TM predicts that CsF6Fe in R-3m has an average volume per atom of 16.3 Å³/atom.

optB86b-vdW predicts that η-Mn3N2 has an average volume per atom of 9.5 Å³/atom.

DFT-PBEsol gives As4Ga2InSb in Pmm2 an average volume per atom of 26.6 Å³/atom.

DFT (r2SCAN) predicts that FeZn2 in Cmcm has an average volume per atom of 13.1 Å³/atom.

DFT-PBEsol gives Ga3O6Y in R3 an average volume per atom of 10.7 Å³/atom.

optB86b-vdW gives CGe2 in I-4m2 an average volume per atom of 15.3 Å³/atom.

Experiment gives unstrained BN (P63/mmc) a volume of 9.04 Å³/atom (diffraction). GFN1-xTB (tight binding) predicts that h-BN in P6_3/mmc (-0.5% uniaxial strain parallel to [11-20]) has an average volume per atom of 9.3 Å³/atom.

DFT (r2SCAN) predicts that Al2Ga3La in P-3m1 has an average volume per atom of 20.0 Å³/atom.

BEEF-vdW gives ordered Ta0.5Nb0.5VAl in Imm2 an average volume per atom of 15.6 Å³/atom.

HSE03 predicts that HfMo2N in Cmmm has an average volume per atom of 14.4 Å³/atom.

PBEsol+D3 gives AgAsIn2S2 in I-4m2 (at 2 GPa) an average volume per atom of 24.4 Å³/atom.

In experiments on PbCl4 (C2/c) at ambient pressure, the volume is 30.40 Å³/atom (150 K, diffraction). sX-LDA gives PbCl4 in I-42m (at 4.5 GPa) an average volume per atom of 23.5 Å³/atom.

DFT (LDA) predicts that BrCl2I in P-1 (at 4 GPa) has an average volume per atom of 24.5 Å³/atom.

DFT (r2SCAN) predicts that PtPdSn4 in P4/mmm has an average volume per atom of 22.8 Å³/atom.

optB88-vdW predicts that LaCo2B2 in I4/mmm (at 6 GPa) has an average volume per atom of 12.8 Å³/atom.

DFT (r2SCAN) gives CuIr3 in Cmmm (+2.4% uniaxial strain parallel to [100]) an average volume per atom of 13.9 Å³/atom.